Ti2Ta3NbN6 [P-6m2, no. 187]; SevenNet-l3i5 (machine-learned potential); bulk modulus: 285 GPa
chlorine trifluoride [Cmc21, no. 36]; rev-vdW-DF2 (remark: doubtful); volume: 15 Å³ per atom [expt.: ClF3 (P21/c): volume = 16.09 Å³/atom (diffraction)]
BeMg3Hg3S7 [R3m, no. 160]; DFT (LDA); hole mass (harmonic mean over directions): 0.311 m_e
SnPbSSe [Pm, no. 6]; GW (G0W0@PBEsol); theoretical band gap: 0.8 eV
MgCu6O7 [C2/m, no. 12]; DFT-r2SCAN (remark: doubtful: it includes the strain energy of another functional's geometry); energy of formation: -1.0 eV per atom
Mo2SSe3, sheet, +2% uniaxial strain along a shortest lattice vector; RPBE; energy relative to the unstrained cell: 3.642 meV/atom; uniaxial stress, positive in tension: 1.887 N/m
CaSrSn2O6 [P4/mmm, no. 123], at 8 GPa; rigid-ion Morse (force field); lowest optical phonon at the zone centre (negative if imaginary): -179.9 cm⁻¹
ilmenite-type MnNiO3 [R-3, no. 148], +1.6% biaxial strain in the (0001) plane; PBEsol+U; largest spin moment on one atom: 2.965 μB [expt.: unstrained MnNiO3 (R-3): ordered moment = 2.2 μB (for Mn, neutron diffraction)]
Tl3AsSe2S [Cm, no. 8], -1.6% uniaxial strain along [001]; PBE0@PBE; theoretical band gap: 2.1 eV
germanium monosulfide, sheet, on the lattice of GeSe; HSE06@PBE; theoretical band gap: 2.4 eV
NbTi3O8 [P63mc, no. 186]; rev-vdW-DF2 (remark: doubtful); density of states within about 0.4 eV of the Fermi level: 0.324 states/eV per atom
RuNbO4 [Cmmm, no. 65], +2.25% shear strain between [001] and [010]; DFT-r2SCAN; theoretical band gap: 0.0 eV
24R-ZnS [R3m]; CHGNet 0.3.0+D3(BJ) (machine-learned potential); volume: 20 Å³ per atom [expt.: ZnS (4-layer polytype, P63mc): volume = 19.81 Å³/atom (diffraction)]
LaYAl2O6 [P-3m1, no. 164]; HSE06@PBE; theoretical band gap: 5.0 eV
cadmium germanium phosphide [R3m, no. 160], -3% biaxial strain in the (0001) plane; DFT-PBEsol; lattice constant a: 3.890 Å; lattice constant c: 20.06 Å; density: 4.679 g/cm³; mean distance to the nearest neighbour: 2.340 Å; shortest distance from Ge to its first shell of neighbours: 2.242 Å; longest distance from Ge to its first shell of neighbours: 2.436 Å [expt.: unstrained CdGeP2 (chalcopyrite, I-42d): density = 4.48 g/cm³]
TiMoH [Amm2, no. 38], -2.4% biaxial strain in the (001) plane; DFT-PBEsol; lattice constant a: 4.033 Å; lattice constant b: 3.301 Å; lattice constant c: 4.969 Å; density: 7.270 g/cm³; mean distance to the nearest neighbour: 1.894 Å; shortest distance from H to its first shell of neighbours: 1.781 Å
AlBNAs [P-6m2, no. 187]; PET-MAD-S 1.6+D3(BJ) (machine-learned potential); lowest optical phonon at the zone centre (negative if imaginary): 36.21 cm⁻¹
KLaZr2O6 [I-42m]; DFT-PBE (remark: doubtful); mean electron mass: 2.43 electron masses
AlB2N2P [Cm, no. 8]; PW91; mean electron mass: 0.71 electron masses
PbGe7 [P3m1, no. 156]; PET-OMAD-S (machine-learned potential); shear modulus (Hill average): 27.18 GPa; Young's modulus (Hill average): 69.92 GPa; elastic constant C11: 92.42 GPa; elastic constant C12: 36.00 GPa; elastic constant C13: 31.28 GPa; elastic constant C33: 109.3 GPa
ErZrC2 [R-3m, no. 166]; SevenNet-0 (machine-learned potential); bulk modulus: 184 GPa
magnesium chromite [I41/amd, no. 141]; PBE+U; energy of formation: -2.6 eV per atom [expt.: MgCr2O4 (picrochromite, Fd-3m): formation enthalpy = -2.6408 eV/atom (298.15 K)]
ScInN2 [P4/mmm, no. 123], -1% uniaxial strain along [110]; GW (G0W0@PBE); theoretical smallest direct gap: 1.266 eV
LaNbS4 [Cm, no. 8]; PBE+D3(BJ); energy of formation: -1.2 eV per atom